Q: What does r2SCAN+U give for Mn4AsCl5 (space group Cmmm)?
A: The average volume per atom is 22 Å³ per atom.

Q: What does PBE give for alpha-boron suboxide?
A: The average volume per atom is 7 Å³ per atom.
When it is measured, the volume is 7.34 Å³/atom (diffraction).

Task: estimate the r2SCAN+rVV10 result for Cs2ScBr5 (space group Cmcm).
Answer: average volume per atom 39 Å³ per atom

Q: What does r2SCAN give for KZn2InF6 (space group P4/mmm)?
A: The average volume per atom is 14 Å³ per atom.

Task: estimate the r2SCAN result for NdMnGe (space group Pnma).
Answer: average volume per atom 22 Å³ per atom

Task: estimate the PBE result for silver tin diselenide (AgSnSe2) (space group R-3m).
Answer: average volume per atom 24 Å³ per atom

Q: What does PBE give for stannite-type CFTSe?
A: The average volume per atom is 24 Å³ per atom.

Q: What does r2SCAN give for Fe4RuRh3 (space group Im-3m)?
A: The average volume per atom is 13 Å³ per atom.

Q: What does r2SCAN+rVV10 give for Cs2AgCuBr5 (space group P4/mmm)?
A: The average volume per atom is 33 Å³ per atom.

Q: What does r2SCAN give for NbO2I (space group Pnma)?
A: The average volume per atom is 22 Å³ per atom.

Task: estimate the r2SCAN+U+rVV10 result for AlWCl8 (space group Cmcm).
Answer: average volume per atom 26 Å³ per atom

Q: What does PBE give for copper monosulfide (CuS) (space group Pa-3) (no spin)?
A: The average volume per atom is 16 Å³ per atom.
In the lab, CuS (P63/mmc) shows a volume of 16.97 Å³/atom (diffraction).

Q: What does r2SCAN+rVV10 give for Be(NH2)Br (space group P2221)?
A: The average volume per atom is 12 Å³ per atom.

Task: estimate the r2SCAN+rVV10 result for Zn3Te2S (space group I-4m2).
Answer: average volume per atom 25 Å³ per atom

Task: estimate the r2SCAN+U result for CsFe2O4 (space group P-1).
Answer: average volume per atom 15 Å³ per atom

Task: estimate the r2SCAN result for LiInSi2O6 (space group C2/c).
Answer: average volume per atom 11 Å³ per atom
In experiments on LiInSi2O6 (C2/c), the volume is 11.19 Å³/atom (diffraction).

Task: estimate the r2SCAN+rVV10 result for K2PtCl6-type rubidium hexachlorotellurate.
Answer: average volume per atom 29 Å³ per atom
In the lab, it shows a volume of 29.77 Å³/atom (diffraction).

Q: What does r2SCAN give for Mn2Ru (space group Pnma)?
A: The average volume per atom is 14 Å³ per atom.

Task: estimate the r2SCAN result for LaRu2Si2N (space group I4/mmm).
Answer: average volume per atom 16 Å³ per atom

Task: estimate the r2SCAN result for KInAt4 (space group I41/a).
Answer: average volume per atom 50 Å³ per atom

Task: estimate the HSE06 result for TlBaO2Br (space group Cmcm).
Answer: average volume per atom 21 Å³ per atom

Q: What does r2SCAN give for KB2F7 (space group P212121)?
A: The average volume per atom is 14 Å³ per atom.

Q: What does PBEsol give for YCo3Ni2 (space group P6/mmm)?
A: The average volume per atom is 13 Å³ per atom.

Q: What does r2SCAN give for Li3AlSiO5 (space group Cm)?
A: The average volume per atom is 8 Å³ per atom.
In the lab, Li3AlSiO5 (Pna21) shows a volume of 9.91 Å³/atom (296 K, diffraction).

Q: What does r2SCAN give for W2FeNiSi2 (space group Cmcm) (no spin)?
A: The average volume per atom is 12 Å³ per atom.

Task: estimate the r2SCAN+rVV10 result for K2CuZnSb2 (space group P-6m2).
Answer: average volume per atom 30 Å³ per atom

Task: estimate the r2SCAN result for SrNb3O6 (space group P6322) (no spin).
Answer: average volume per atom 14 Å³ per atom

Task: estimate the r2SCAN result for hexagonal MnNiGa (space group P63/mmc).
Answer: average volume per atom 13 Å³ per atom

Q: What does r2SCAN+rVV10 give for tin(II) chloride fluoride (SnClF) (space group Pnma)?
A: The average volume per atom is 23 Å³ per atom.
Measurements on SnClF (Pnma) find a volume of 22.59 Å³/atom (diffraction).

Q: What does PBEsol give for Ca3Zn5Ge (space group Ima2)?
A: The average volume per atom is 20 Å³ per atom.

Task: estimate the r2SCAN result for TiSBr (space group P21/m).
Answer: average volume per atom 23 Å³ per atom

Q: What does r2SCAN give for calcium magnesium silicide (CaMgSi) (space group P63/mmc)?
A: The average volume per atom is 23 Å³ per atom.
Experimentally, CaMgSi (Pnma) has a volume of 22.93 Å³/atom (296 K, diffraction).